First-principles data

[HSE06] HfS₂, point defect V_Hf⁰ in a sheet, 36 atoms/cell (remark: doubtful: the step to a band edge, which was taken from another method's bands, may not hold here): calculated widest gap near the Fermi level = 1.179 eV, calculated gap between filled and empty levels = 0.000 eV
[optB86b-vdW] HfSSe (P3m1), neutral Hf vacancy, 27-atom cell: calculated widest gap near the Fermi level = 1.029 eV, calculated gap between filled and empty levels = 1.029 eV
[HSE03] YSc4N5 (R-3m), Si substituting for N (site 1 of 3), 1 in 15: calculated widest gap near the Fermi level = 0.425 eV, calculated gap between filled and empty levels = 0.000 eV
[rSCAN] 4H-ZnS: calculated widest gap near the Fermi level = 2.758 eV, calculated gap between filled and empty levels = 2.758 eV; vs observed: band gap = 3.85 eV (4H)
[optB88-vdW] 4H-SiC (No. 186), point defect Sb_Si (site 1 of 2), 1 of 16 replaced: calculated widest gap near the Fermi level = 2.290 eV, calculated gap between filled and empty levels = 0.000 eV; vs observed: undoped SiC (4H, P63mc): band gap = 3.2 eV (298 K)
[HSE06+D3(BJ)-ATM] ZrRuO₄ (No. 65): calculated widest gap near the Fermi level = 1.853 eV, calculated gap between filled and empty levels = 1.853 eV, largest spin moment on one atom = 1.227 μB
[PBE0@PBE] CdZn3S3Se (P3m1), under +3% of biaxial strain in the (0001) plane (on the ordered crystal's own axes): calculated widest gap near the Fermi level = 3.171 eV, calculated gap between filled and empty levels = 3.171 eV
[PBE] NaCl-type NaBr, point defect Te_Br, 1 of 16 replaced: calculated widest gap near the Fermi level = 2.869 eV, calculated gap between filled and empty levels = 0.000 eV; vs observed: undoped NaBr (Fm-3m): band gap = 7.1 eV
[PBEsol] ScTaO₄ (No. 109): calculated widest gap near the Fermi level = 3.167 eV, calculated gap between filled and empty levels = 3.167 eV
[r2SCAN] ilmenite-type MgSnO3 (R-3), Cu substituting for Mg, 1 in 8: calculated widest gap near the Fermi level = 1.418 eV, calculated gap between filled and empty levels = 0.000 eV; vs observed: MgSnO3 (phase not stated): optical gap = 3.38 eV (film, direct allowed, spray-deposited from 1:1 Mg:Sn solution, annealed at 500 C, Tauc plot)
[HSEsol] Sb₂FeGaO₆ (No. 146), point defect Ge_Sb (site 2 of 2), 1 of 6 replaced: calculated widest gap near the Fermi level = 1.468 eV, calculated gap between filled and empty levels = 1.468 eV, net spin moment of the cell = 14 μB, largest spin moment on one atom = 4.175 μB
[PBEsol] wurtzite BeTe (P63mc), Bi substituting for Te, 1 in 18: calculated widest gap near the Fermi level = 1.772 eV, calculated gap between filled and empty levels = 0.000 eV; vs observed: undoped BeTe (F-43m): band gap = 2.8 eV
[r2SCAN] Ni₂GeO₄ (No. 141), point defect Al_Ge, 1 of 4 replaced: calculated widest gap near the Fermi level = 1.775 eV, calculated gap between filled and empty levels = 0.000 eV
[PBE] GaAlO₃ (No. 148), point defect Cd_Ga, 1 of 8 replaced (remark: doubtful: a missing or small moment may come from starting with too little spin, or none): calculated widest gap near the Fermi level = 3.597 eV; vs observed: GaAlO3 (alloy, R-3c): band gap = 6.45 eV (film, XPS energy-loss onset)
[mBJ] rutile (TiO₂), point defect V_Ti⁰, 24 atoms/cell (remark: doubtful): calculated widest gap near the Fermi level = 1.068 eV; vs observed: undoped TiO2 (rutile, P42/mnm): band gap = 3.1 eV
[rev-vdW-DF2] WMoSe₂Te₂ (No. 156): calculated widest gap near the Fermi level = 0.507 eV, calculated gap between filled and empty levels = 0.507 eV
[PBE] half-Heusler YNiBi (F-43m), neutral Bi interstitial, 24-atom cell: calculated widest gap near the Fermi level = 0.323 eV, calculated gap between filled and empty levels = 0.000 eV
[r2SCAN] rock-salt TlCl (No. 225): calculated widest gap near the Fermi level = 2.717 eV, calculated gap between filled and empty levels = 2.717 eV; vs observed: TlCl (CsCl structure, Pm-3m): band gap = 3.25 eV (4.2 K, indirect, X6+ to R6-)
[PBE] BiSbTe₃, ultrathin sheet: calculated widest gap near the Fermi level = 0.727 eV, calculated gap between filled and empty levels = 0.727 eV
[rSCAN] vacancy-ordered double perovskite Rb₂SnCl₆: calculated widest gap near the Fermi level = 2.942 eV, calculated gap between filled and empty levels = 2.942 eV; vs observed: optical gap = 4.42 eV (powder, diffuse reflectance)
[PBEsol] Y₂SSe₂ (No. 187), (0001) biaxial strain ε∥ = -1%, ordered-cell indexing: calculated widest gap near the Fermi level = 0.748 eV, calculated gap between filled and empty levels = 0.748 eV
[PBEsol] ScCu₂InO₄ (No. 164): calculated widest gap near the Fermi level = 0.837 eV, calculated gap between filled and empty levels = 0.837 eV
[PBE0] YScTa₂O₈ (No. 3), point defect Scᵢ⁰, 24 atoms/cell (remark: doubtful: the moment doesn't fit the electron count, so bands are partly filled on this k-mesh): calculated widest gap near the Fermi level = 4.052 eV, calculated gap between filled and empty levels = 0.000 eV, net spin moment of the cell = 0.750 μB, largest spin moment on one atom = 0.212 μB
[rev-vdW-DF2] BN (P3m1), substitutional Zn on the B site (site 1 of 2), biaxial ε∥ = +1% on (0001), doping level 1/18: calculated widest gap near the Fermi level = 2.822 eV, calculated gap between filled and empty levels = 0.000 eV; vs observed: undoped BN (hexagonal, P63/mmc): band gap = 6.0 eV (direct)